First-principles data

- La$_{2}$Ni$_{5}$Cu$_{5}$ (space group Amm2, #38), -4.5% biaxial strain parallel to (001): PET-OMat-S (machine-learned potential) energy relative to the unstrained cell 37.27 meV/atom, mean in-plane stress, positive in tension -9.368 GPa
- Hf$_{2}$TiC$_{3}$ (space group P$\bar{3}$m1, #164): optB88-vdW (remark: doubtful: it includes the strain energy of another functional's geometry) formation energy -1.07 eV per atom
- LaAuGa$_{3}$ (space group I$\bar{4}$m2, #119): DFT-LDA density 9.412 g/cm³, mean distance to the nearest neighbour 2.650 Å, lattice constant a 4.262 Å, lattice constant c 10.59 Å, mean distance from the Au site to its 4 nearest neighbours 2.566 Å
- HfPtS2Se2 (space group P3m1), +2% uniaxial strain along [1-100]: r2SCAN+D3(BJ) hole mass (harmonic mean over directions) 1.315 m_e, energy relative to the unstrained cell 3.751 meV/atom, uniaxial stress, positive in tension 2.743 GPa
- PbTe (space group P6$_{3}$/mmc, #194), -4.5% biaxial strain parallel to (0001): GFN1-xTB (tight binding) (remark: without LO-TO splitting) highest zone-center phonon frequency 169 cm⁻¹ [expt.: unstrained PbTe (rocksalt, Fm-3m): highest zone-centre phonon = 25.81 cm⁻¹ (single crystal, 100 K, inelastic neutron scattering)]
- HfTiO$_{4}$ (space group I$\bar{4}$m2, #119), -2.4% biaxial strain parallel to (001): GGA-PBEsol lattice constant a 3.792 Å, lattice constant c 10.39 Å, density 6.455 g/cm³, mean distance to the nearest neighbour 1.966 Å, shortest distance from Hf to its first shell of neighbours 1.992 Å, longest distance from Hf to its first shell of neighbours 2.173 Å [expt.: unstrained HfTiO4 (Pbcn): density = 7.21 g/cm³]
- VWS2Se2 (space group P3m1), on the lattice of TaWS2Se2: PBE+D3(BJ) net magnetic moment 0.14 μB per atom
- LaBiFe$_{2}$O$_{6}$ (space group R3, #146): RPBE volume 13.0 Å³ per atom
- SnGeSi$_{2}$O$_{8}$ (space group P3, #143), under 4 GPa pressure: HSE06@PBE theoretical band gap 4.96 eV
- SnSiO$_{4}$ (space group P$\bar{4}$2$_{1}$m, #113): GGA-PBEsol elastic Debye temperature 721.7 K
- MnFePt$_{2}$ (space group I$\bar{4}$m2, #119), ε_[001] = -0.5%, uniaxial: RPBE theoretical band gap 0.00 eV
- beta-SnS (space group Cmcm), +2.4% uniaxial strain along [001], other dimensions held: DFT-LDA mean electron effective mass 0.21 electron masses [expt.: unstrained SnS (Pnma): electron mass = 0.45 m_e (density-of-states, approximate)]
- Hf3Ta3C4 (space group P3m1): r2SCAN meta-GGA volume 14.2 Å³ per atom
- Sn$_{3}$SSe$_{5}$ (space group R3, #146), +0.75% biaxial strain parallel to (0001): PBE+D3 mean electron effective mass 0.31 electron masses
- HfGeSi$_{4}$N$_{8}$ (space group R3m, #160), -3% biaxial strain parallel to (10$\bar{1}$0): DFT-LDA hole mass (harmonic mean over directions) 0.823 m_e, energy relative to the unstrained cell 32.73 meV/atom, mean in-plane stress, positive in tension -19.52 GPa
- AgIn (space group P3m1, #156), ε_[0001] = +1.6%, uniaxial: revPBE mean Fermi velocity 9.335 10⁵ m/s
- GeSi$_{2}$O$_{6}$ (space group C222, #21), ε_[001] = +0.8%, uniaxial: rigid-ion Morse (force field) energy relative to the unstrained cell 0.259 meV/atom, uniaxial stress, positive in tension 0.709 GPa
- Cs5RbBr6 (space group P2/m), -1.6% uniaxial strain along [100]: PET-OMAD-S+D3(BJ) (machine-learned potential) energy relative to the unstrained cell 0.847 meV/atom, uniaxial stress, positive in tension -0.495 GPa
- L11 CuPt: r2SCAN meta-GGA volume 13.6 Å³ per atom
- wurtzite ZnTe: r2SCAN meta-GGA melting point 1401 K [expt.: ZnTe (sphalerite, F-43m): melting point = 1568 K]
- MnCo$_{5}$Pd$_{2}$ (space group P3m1, #156): MACE-MPA-0 (machine-learned potential) (remark: without LO-TO splitting) highest zone-center phonon frequency 244 cm⁻¹
- CuGe$_{2}$ (space group I4/mcm, #140), I4/mcm before relaxation: GGA-PBEsol volume 15.7 Å³ per atom
- B2 PdMn (space group Pm-3m): GGA-PBEsol formation energy -0.12 eV per atom
- NaBaZrBiO6 (space group F-43m), +2.4% biaxial strain in the (001) plane, other dimensions held: PET-MAD-S 1.6+D3(BJ) (machine-learned potential) energy relative to the unstrained cell 18.01 meV/atom, mean in-plane stress, positive in tension 7.884 GPa